Calculated properties

AlAs | GFN1-xTB (tight binding) (remark: without LO-TO splitting) | highest zone-center phonon: 338 cm⁻¹; vs experimental value: highest zone-centre phonon 363 cm⁻¹ (zinc blende, Raman)
NaTl-type ZnLi [Fd-3m] | PBEsol (remark: without LO-TO splitting) | highest zone-center phonon: 412 cm⁻¹